Calculated properties

MgCN2 (R-3m)
functional: SOGGA
theoretical bandgap energy: 3.6 eV

Nb4VCN4 (P-6m2)
functional: GGA-PBEsol
E_f: -1.1 eV per atom

MnPdLaGe2 (I-4m2)
functional: HSE
lowest q = 0 optical phonon frequency ν_opt (minus sign if imaginary): 81.79 1/cm

CS2 (Cmce), at p = 1.5 GPa
functional: HSE06+D3
atomic volume: 24 Å³ per atom

Zn5CdS4Se2 (P3m1), strained +3.38% in shear between [11-20] and [1-100]
functional: HSE
lowest q = 0 optical phonon frequency ν_opt (minus sign if imaginary): 30.52 1/cm

Sc2S3 (R-3c)
functional: r²SCAN
unit-cell parameter a: 6.453 Å
c: 17.62 Å
density ρ: 2.918 g/cm³
⟨d_NN⟩: 2.555 Å
smallest first-neighbour distance of sulfur: 2.555 Å
maximum first-shell S–neighbour separation r_max: 2.617 Å
expt.: Sc2S3 (Sc2S3 type, orthorhombic, Fddd): density = 2.89 g/cm³ (298 K)

Al3GaN4 (Amm2), -0.5% equibiaxial strain in (001)
functional: r²SCAN
atomic volume: 11 Å³ per atom

AlRb2F6 (P-3m1)
functional: WC
atomic volume: 15 Å³ per atom

NbCu3Se3Te (R3m)
functional: r2SCAN+D3(BJ)-ATM
lowest q = 0 optical phonon frequency ν_opt (minus sign if imaginary): 72.13 1/cm
one-third of the trace of the high-frequency dielectric tensor: 7.693
polarization-averaged long-wavelength refractive index: 2.774

Ga2RhMg3 (Immm), uniaxially strained by +2% along [100]
functional: MACE-MPA-0 (machine-learned potential)
remark: doubtful: it relaxed to a cell whose proportions differ from the given one's by over 8%; without LO-TO splitting
highest-frequency Γ mode without LO–TO splitting: 267 1/cm

zircon-type ScPO4 (I41/amd)
functional: r²SCAN
atomic volume: 10 Å³ per atom
expt.: volume = 10.50 Å³/atom (diffraction)

GaHgI (P3m1)
functional: vdW-DF-cx
atomic volume: 31 Å³ per atom